| Crystal | Space group | Case | Functional | Average volume per atom [A^3/atom] | measured |
|---|---|---|---|---|---|
| Ga$_3$MoZr$_4$ | I4/mcm | 4 GPa | r2SCAN | 18.2 | - |
| C$_8$H$_8$N$_2$Se$_2$ | C2/c | 3 GPa | r2SCAN+D3(BJ) | 9.7 | - |
| PdNaCsSe$_2$ | Imm2 | - | PBEsol | 28.2 | - |
| VTiN$_2$ | R$\bar{3}$m | - | r2SCAN | 9.1 | - |
| niobium gallium carbide MAX phase | P6$_3$/mmc | uniaxial strain ε = +1% along [0001] | PET-OMAD-S (machine-learned potential) | 14.2 | - |
| 1T-silicon ditelluride | - | uniaxial strain ε = -3% along [11$\bar{2}$0] | rVV10 | 28.5 | - |
| CdLiLaAs$_2$ | P3m1 | - | r2SCAN | 24.1 | - |
| γ-Ni$_3$Mo | - | - | MACE-MPA-0 (machine-learned potential) | 12.0 | volume 11.90 Å³/atom (diffraction) |